r²SCAN predicts that lithium lanthanum yttrium selenide (Li$_{2}$LaYSe$_{4}$) [P2/m, no. 10] has a ⟨d⟩ from the Li site to its 6 NNs of 2.894 Å.
PBEsol gives silver mercury indium sulfide (AgHg$_{2}$InS$_{4}$) [I$\bar{4}$2m, no. 121] (+1% [001] uniaxial strain) a wavenumber of the lowest-lying optical phonon at the Brillouin zone centre (negative if imaginary) of 30.32 cm^-1.
Measurements on HfS2 (1T, P-3m1) at ambient pressure find a highest zone-centre phonon of 337.4 cm⁻¹ (single crystal, 300 K, Raman scattering). HSE06+D3 gives 1T-hafnium disulphide [P$\bar{3}$m1, no. 164] (at 4 GPa) (remark: without LO-TO splitting) an ω$_{max}$(Γ) of 358 cm^-1.
HISS predicts that C1 Si6 Sn1 [Pm, no. 6] (under biaxial strain of -2.25% in the (100) plane) has a calculated VBM–CBM gap of 0.00 eV.
WC predicts that potassium cobalt phosphide (KCo$_{2}$P$_{2}$) [I4/mmm, no. 139] has a near-Fermi-level density of states (DOS, window half-width ≈ 0.2 eV) of 0.487 states/eV per atom.
LDA gives manganese aluminum silicide (Mn$_{4}$Al$_{3}$Si) [P4/mmm, no. 123] (ε$_{biax}$ = +2.25% in the (001) plane, all other strains zero) a near-Fermi-level density of states (DOS, window half-width ≈ 0.2 eV) of 0.913 states/eV per atom, a spin polarization P close to the Fermi level of -59.04 % and a highest spin magnetic moment among all atomic sites of 1.872 Bohr magnetons.
r²SCAN+rVV10 gives molybdenum vanadium sulfide (MoV$_{2}$S$_{6}$) [R$\bar{3}$, no. 148] (+2.4% [11$\bar{2}$0] uniaxial strain) (remark: without LO-TO splitting) an ω$_{max}$(Γ) of 437 cm^-1.
PBEsol gives VRh$_{4}$ intermetallic [I4/m, no. 87] a formation energy of -0.25 eV per atom.